DFT results

Sc2Y2BN5 (R3m, no. 160) by DFT (PBEsol) → cell volume per atom 11.2 Å^3/atom
GeBiSb3Te7 (P3m1, no. 156) by rev-vdW-DF2 → cell volume per atom 32.1 Å^3/atom
iridium nickel silicide IrNiSi4 (P4/mmm, no. 123) by DFT (r2SCAN) → cell volume per atom 14.1 Å^3/atom
marcasite FeS2 by DFT (r2SCAN) → cell volume per atom 13.5 Å^3/atom; vs measured: volume = 13.61 Å³/atom (diffraction)
TaSiC2 (P63mc) by DFT (LDA) → cell volume per atom 11.9 Å^3/atom
HCdOCl (P6_3mc, no. 186), +1.2% [11-20] uniaxial strain by DFT (PBE) → cell volume per atom 16.1 Å^3/atom; vs measured: unstrained HCdOCl (P63mc): volume = 14.87 Å³/atom (diffraction)
gadolinium copper oxide Gd2CuO4 (I4/mmm, no. 139), +3% (001) biaxial strain by DFT (PBE) → cell volume per atom 13.7 Å^3/atom; vs measured: unstrained Gd2CuO4 (I4/mmm): volume = 12.85 Å³/atom (diffraction)
Pb2Sn2SSe3 (Pm, no. 6) by DFT (LDA) → cell volume per atom 26.2 Å^3/atom
Cu4AuAgSn4 (Pm) by SevenNet-l3i5 (machine-learned potential) → cell volume per atom 19.1 Å^3/atom
yttrium lutetium aluminum oxide YLuAl2O6 (P-3m1, no. 164), +3.6% [0001] uniaxial strain by MACE-MPA-0+D3(BJ) (machine-learned potential) → cell volume per atom 11.6 Å^3/atom
lanthanum antimonide La4Sb3 (I-43d, no. 220) by DFT (r2SCAN) → cell volume per atom 32.8 Å^3/atom; vs measured: volume = 31.89 Å³/atom (diffraction)
zirconium titanium selenide ZrTi3Se8 (P-4m2, no. 115), -1% (100) biaxial strain by DFT (PBEsol) → cell volume per atom 22.0 Å^3/atom
perovskite ZrBaS3 (Pnma, no. 62), +3% (100) biaxial strain by PET-OMAD-S (machine-learned potential) → cell volume per atom 24.3 Å^3/atom
trigonal Se, -1.5% [11-20] uniaxial strain by rev-vdW-DF2 (remark: doubtful: it relaxed to a cell whose proportions differ from the given one's by over 8%) → cell volume per atom 25.0 Å^3/atom; vs measured: unstrained Se (P3121): volume = 26.10 Å³/atom (diffraction)
HgAg5SbO6 (P-31c, no. 163), -3.6% (11-20) biaxial strain by MACE-MPA-0 (machine-learned potential) → cell volume per atom 14.9 Å^3/atom
SnGePb4 (P3m1, no. 156) by LAK → cell volume per atom 41.0 Å^3/atom
Si2CGe (R3m, no. 160) by PET-OMat-S (machine-learned potential) → cell volume per atom 15.3 Å^3/atom
SiGe (Imm2, no. 44), -1.5% (100) biaxial strain by PET-OMAD-S (machine-learned potential) → cell volume per atom 20.8 Å^3/atom
titanium tin selenide TiSnSe4 (P-3m1, no. 164) by PBE+D3(BJ) → cell volume per atom 23.1 Å^3/atom
Zr4NbN5 (R-3m) by DFT (r2SCAN) → cell volume per atom 11.8 Å^3/atom
Fe2Pt3Pd3 (P4mm), +2.4% biaxial strain in the (001) plane by EAM (force field) → cell volume per atom 14.1 Å^3/atom
ZnInGaTe4 (C2), -1.5% biaxial strain in the (001) plane by DFT (PBEsol) → cell volume per atom 30.4 Å^3/atom
Li2NaGa2 intermetallic (I4/mmm, no. 139) by DFT (PBEsol) → cell volume per atom 20.7 Å^3/atom
magnesium zinc oxide Mg5ZnO6 (C2/m, no. 12), +1.5% (010) biaxial strain by rigid-ion Morse (force field) → cell volume per atom 9.6 Å^3/atom
Ir3Pt intermetallic (Imm2, no. 44) by DFT (PBEsol) → cell volume per atom 14.4 Å^3/atom
AlIn2P2As (P3m1, no. 156) by GFN1-xTB (tight binding) → cell volume per atom 24.6 Å^3/atom
InGaP2 (P3m1) by DFT (r2SCAN) → cell volume per atom 22.9 Å^3/atom
InAlP2 (P-4m2) by DFT (PBE) → cell volume per atom 23.4 Å^3/atom
iridium cobalt silicide IrCo3Si4 (R3, no. 146), -1% [0001] uniaxial strain by DFT (r2SCAN) → cell volume per atom 11.3 Å^3/atom
Ag (Fm-3m, no. 225) by DFT (PBEsol) → cell volume per atom 16.6 Å^3/atom; vs measured: volume = 16.87 Å³/atom (diffraction)
copper indium tin oxide CuIn2SnO6 (P-6m2, no. 187), at 5 GPa by DFT (PBEsol) → cell volume per atom 12.2 Å^3/atom
Ge13Sn3 (Cm, no. 8) by GFN1-xTB (tight binding) → cell volume per atom 25.7 Å^3/atom